Calculated properties

With HISS, we obtain for ZrV4W (space group No. 216) (under an applied pressure of 9 GPa) (remark: without LO-TO splitting) a top zone-centre optical mode of 333 1/cm.
Calculations on AgCd2InS4 (space group I-42m) with LDA (remark: without LO-TO splitting) yield a top zone-centre optical mode of 317 1/cm.
With PET-MAD-S 1.6 (machine-learned potential), we obtain for Zr2Mo2C3Si (space group No. 44) (remark: without LO-TO splitting) a top zone-centre optical mode of 625 1/cm.
Calculations on BaLa2ZrO6 (space group R3) with GGA-PBEsol (remark: without LO-TO splitting) yield a top zone-centre optical mode of 591 1/cm.
Calculations on Zr2W3N5 (space group No. 187) with GGA-PBEsol (remark: without LO-TO splitting) yield a top zone-centre optical mode of 611 1/cm.
With GGA-PBEsol, we obtain for Hf2ZrGa3 (space group Cmmm) (remark: without LO-TO splitting) a top zone-centre optical mode of 222 1/cm.
With rVV10, we obtain for ScSb3SeTe5 (space group No. 160) (remark: without LO-TO splitting) a top zone-centre optical mode of 213 1/cm.
With Stillinger-Weber (force field), we obtain for ordered Hg0.25Zn0.75S0.25Te0.75 (space group No. 156) (biaxially strained by +1.6% in the (10-10) plane) (remark: without LO-TO splitting) a top zone-centre optical mode of 397 1/cm.
With HSE06, we obtain for In3Sn (space group No. 139) (remark: doubtful: it relaxed to a cell whose proportions differ from the given one's by over 8%; without LO-TO splitting) a top zone-centre optical mode of 112 1/cm.
Calculations on ordered Ga0.5Al1.5NP (space group No. 156) with PET-OMat-S (machine-learned potential) (remark: without LO-TO splitting) yield a top zone-centre optical mode of 675 1/cm.
Calculations on BaMg2P2 (space group No. 164) with r²SCAN (remark: without LO-TO splitting) yield a top zone-centre optical mode of 313 1/cm.
With HSE06, we obtain for γ′-trinickel aluminide (space group No. 221) (biaxially strained by -0.8% in the (001) plane) (remark: without LO-TO splitting) a top zone-centre optical mode of 340 1/cm.
Calculations on CrB2 (chromium diboride) (space group No. 166) with GGA-PBEsol (remark: without LO-TO splitting) yield a top zone-centre optical mode of 1061 1/cm.
With SevenNet-0 (machine-learned potential), we obtain for KLiS (space group No. 187) (remark: without LO-TO splitting) a top zone-centre optical mode of 328 1/cm.
Calculations on Hf3TaC (space group No. 221) with r²SCAN (remark: without LO-TO splitting) yield a top zone-centre optical mode of 541 1/cm.
Experiment gives HfS3 (P21/m) a highest zone-centre phonon of 524 cm⁻¹ (298 K, Ag mode, Raman). Calculations on HfS3 (space group P21/m) with HSE06+D3 (remark: without LO-TO splitting) yield a top zone-centre optical mode of 554 1/cm.
With GGA-PBEsol, we obtain for ordered CdSiP0.5Sb0.5As (space group No. 5) (remark: without LO-TO splitting) a top zone-centre optical mode of 446 1/cm.
With PET-OMat-S (machine-learned potential), we obtain for NbRu7 (space group Cmm2) (remark: without LO-TO splitting) a top zone-centre optical mode of 231 1/cm.
Calculations on Ta2W2Mo (space group No. 107) (uniaxial strain ∥ [100]: +2%) with SevenNet-l3i5 (machine-learned potential) (remark: without LO-TO splitting) yield a top zone-centre optical mode of 202 1/cm.
Calculations on CoCuAl (space group I4mm) with GGA-PBEsol (remark: without LO-TO splitting) yield a top zone-centre optical mode of 329 1/cm.
When unstrained TaS2 (2H, P63/mmc) is measured, the highest zone-centre phonon is 400 cm⁻¹ (Raman spectroscopy). Calculations on TaS2 (tantalum disulfide) (space group No. 166) (uniaxial strain ∥ [1-100]: -0.8%) with rVV10 (remark: without LO-TO splitting) yield a top zone-centre optical mode of 362 1/cm.
Calculations on TiNbP2 (space group No. 164) with SOGGA (remark: without LO-TO splitting) yield a top zone-centre optical mode of 400 1/cm.
Calculations on NiTi (space group P21/m) (+2% uniaxial strain along [100], other dimensions held) with HSE06 (remark: without LO-TO splitting) yield a top zone-centre optical mode of 252 1/cm.
With GGA-PBEsol, we obtain for NaAlS2 (space group No. 115) (remark: without LO-TO splitting) a top zone-centre optical mode of 485 1/cm.